First-principles data

With r2SCAN+rVV10, we obtain for high-temperature monoclinic CrI₃ (remark: the magnetic order is undecided) a maximum local magnetic moment of 3.06 μB, a saturation magnetisation μ_0M_s of 0.26 T and an energy of the lowest non-ferromagnetic order relative to the ferromagnetic state of 0.0 meV per magnetic atom. Experimentally, CrI3 (R-3) has an ordered moment of 3 μB (for Cr, 4 K, neutron powder diffraction). Experimentally, CrI3 (phase not stated) has a saturation magnetisation of 0.269 T (1.5 K).